1. Hg (P63/mmc): r2SCAN volume 28 Å³/atom [experimental value: Hg (P21/c): volume = 45.13 Å³/atom (diffraction)]
2. rhombohedral As2Te3: r²SCAN+D4 volume 28 Å³/atom [experimental value: As2Te3 (C2/m): volume = 28.47 Å³/atom (diffraction)]
3. VMn (Cmmm): r2SCAN volume 13 Å³/atom [experimental value: VMn (Pm-3m): volume = 12.19 Å³/atom (diffraction)]
4. Tl4Ge3Te8 (C2): r²SCAN+rVV10 volume 33 Å³/atom
5. SOCl3 (P1): r2SCAN volume 29 Å³/atom
6. Gd2Cr2C3 (C2/m): r2SCAN volume 14 Å³/atom
7. LuZr2O5F (Imm2): r²SCANh volume 11 Å³/atom
8. ErYbVO4 (P-421m): r²SCAN+U volume 12 Å³/atom
9. PrCrO4 (I41/amd): r²SCAN+U volume 15 Å³/atom [experimental value: volume = 14.45 Å³/atom (diffraction)]
10. Rb2PuF6 (R-3m): r²SCAN+rVV10 volume 31 Å³/atom
11. H6Si5O7 (C2): PBE volume 18 Å³/atom
12. Cs2FeVO5 (Imma): r2SCAN volume 21 Å³/atom
13. Y3AgRh2Te4 (I-42d): r²SCAN+rVV10 volume 23 Å³/atom
14. K2Mn5As4 (P-4m2): r2SCAN volume 23 Å³/atom
15. KCaSb (F-43m): r2SCAN volume 36 Å³/atom
16. KCr3Se2S3 (C2/m): r2SCAN volume 21 Å³/atom
17. Rb2Fe4Se3S3 (Pm): r²SCAN+rVV10 volume 25 Å³/atom
18. O-phase Ti2NbAl: r2SCAN volume 17 Å³/atom
19. Ni4MnO5 (R-3m): r²SCAN+U volume 9 Å³/atom
20. LuOF (R-3m): HSE06+D3 volume 13 Å³/atom
21. Li2SiAs2 (Ibam): r2SCAN volume 20 Å³/atom
22. NaAs (P212121): HSEsol volume 24 Å³/atom
23. Ba2BiH (Pnma): r²SCAN+rVV10 volume 32 Å³/atom
24. PbCr2O4 (Fd-3m): PBE volume 13 Å³/atom
25. Ca5TlSi2 (I4/mcm): r2SCAN volume 29 Å³/atom
26. Rb2NaAuO2 (I4/mmm): r2SCAN volume 23 Å³/atom
27. V2ReRh9 (R3m): r2SCAN volume 14 Å³/atom
28. BaAl(BO3)F2 (P63/m): r²SCAN+rVV10 volume 12 Å³/atom [experimental value: volume = 12.12 Å³/atom (diffraction)]
29. Cr3Ir3SiP2 (Amm2): PBE volume 14 Å³/atom
30. Sr2NiSbO6 (I4/m): r2SCAN volume 12 Å³/atom
31. YMgB8 (Pmc21): r2SCAN volume 10 Å³/atom
32. Tl4BaSI4 (I4/m): r2SCAN volume 42 Å³/atom